BLYP gives α-Sn an elastic stiffness c33 of 45.8 GPa, an elastic stiffness c44 of 22.9 GPa and an elastic stiffness c66 of 22.9 GPa. Experimentally, it has a C44 of 36.2 GPa (inelastic neutron scattering).
r²SCANh predicts that CoF$_{2}$ [P4$_{2}$/mnm, no. 136] has an elastic stiffness c33 of 214 GPa, an elastic stiffness c44 of 40.0 GPa and an elastic stiffness c66 of 93.9 GPa.
rev-vdW-DF2 gives HoPO$_{4}$ [I4$_{1}$/amd, no. 141] an elastic stiffness c33 of 370 GPa, an elastic stiffness c44 of 76.9 GPa and an elastic stiffness c66 of 18.3 GPa.
vdW-DF-cx predicts that rhombohedral Sb$_{2}$Te$_{3}$ [R-3m, no. 166] has an elastic stiffness c33 of 48.5 GPa, an elastic stiffness c44 of 34.1 GPa and an elastic stiffness c66 of 30.1 GPa.
DFT (r2SCAN) predicts that Ni3V2O8 [Cmce] has an elastic stiffness c33 of 247 GPa and an elastic stiffness c66 of 70.0 GPa.
DFT (LDA) predicts that InTi$_{2}$C MAX phase has an elastic stiffness c33 of 278 GPa, an elastic stiffness c44 of 97.8 GPa and an elastic stiffness c66 of 120 GPa.
r²SCAN+D4 gives CsCl-type CsBr [Pm-3m] an elastic stiffness c33 of 31.4 GPa, an elastic stiffness c44 of 8.9 GPa and an elastic stiffness c66 of 8.9 GPa. Measurements on it find a C44 of 7.5 GPa (single crystal, 293 K, ultrasonic).
BLYP predicts that BiPdEr [F-43m, no. 216] has an elastic stiffness c33 of 106 GPa, an elastic stiffness c44 of 33.7 GPa and an elastic stiffness c66 of 33.7 GPa.